formula & symmetry & system & measured & method & remark & result \\
\hline
Tl3(CO3)F & P63/m & - & - & r2SCAN+rVV10 & - & mass per unit volume 8.14 g/cm^3; E$_{hull}$ (compound itself excluded from the hull) 2 meV per atom; cohesive energy 4.40 eV atom⁻¹ \\
Ga$_{2}$Sm & #191 & - & - & DFT-r2SCAN & 4f moments left out & magnetic moment per atom 0.0 Bohr magnetons per atom \\
Li2O & Pnma & C on O's site & - & r2SCAN, against HSE06's band edges & - & defect emission peak energy 2.58 eV; defect capture barrier E$_{b}$ (classical) 1.44 eV \\
OsPb$_{31}$Se$_{32}$ & #42 & - & - & r2SCAN+rVV10 & - & magnetic moment per atom 0.0 Bohr magnetons per atom \\
HgMo$_{5}$B$_{4}$ & #47 & - & - & DFT-r2SCAN & - & mass per unit volume 10.02 g/cm^3; E$_{hull}$ (compound itself excluded from the hull) 146 meV per atom; cohesive energy 5.59 eV atom⁻¹; DOS at E$_{F}$ 0.37 per eV per atom \\
AlCo$_{3}$Mn$_{2}$ & #65 & - & - & DFT-r2SCAN & - & largest local moment 2.95 μB; magnetisation μ$_{0M}$ 1.38 T; absolute spin polarisation at the Fermi level 67 %; energy gain of the FM state over the most stable alternative spin configuration 50 meV per magnetic atom \\
LaHSiO$_{3}$ & #190 & - & - & DFT-r2SCAN & - & cell volume per atom 13 Å3/atom \\
aluminum nitride & - & - & volume 10.43 Å³/atom (diffraction) & DFT-r2SCAN & - & cell volume per atom 10 Å3/atom \\
Y$_{2}$Na$_{2}$B$_{2}$TeO$_{10}$(010) & #14 & - & - & band alignment in G0W0 (on r2SCAN's bands) & - & ionisation energy of the most stable surface (G₀W₀) 7.46 eV; electron affinity from one-shot GW 1.23 eV \\
CrLi$_{4}$O$_{5}$ & #15 & - & - & r2SCAN+rVV10 & - & shear modulus 41 GPa; modulus of elasticity 105 GPa \\
ordered ZnSnAs$_{1.5}$P$_{0.5}$(201) & #5 & - & - & r2SCAN+rVV10 & - & surface formation energy 0.9 J/m^2 \\
Ti$_{4}$Zr$_{4}$CdPb$_{7}$O$_{24}$ & #42 & - & - & r2SCANh & - & E$_{f}$ -2.6 eV atom⁻¹ \\
KMgBO3 & P213 & - & - & DFT-r2SCAN & - & bulk modulus B 62 GPa \\
Ba$_{3}$Te$_{2}$O$_{9}$ & #194 & arsenic atom occupying an oxygen lattice site & - & the study of a defect (r2SCAN, along one configuration coordinate) & - & defect emission linewidth (FWHM) at T = 300 K 0.60 eV; Huang–Rhys parameter S of the defect center 26.7 \\
TaZr$_{2}$B$_{6}$(10-10) & #191 & - & - & DFT-r2SCAN & - & vacuum work function 4.2 eV \\
GaCdAgTe$_{3}$(010) & #8 & - & - & r2SCAN+rVV10 & - & EA (semi-local DFT) 4.44 eV; semilocal ionisation potential IP = E$_{vac}$ − E$_{V}$ 4.83 eV \\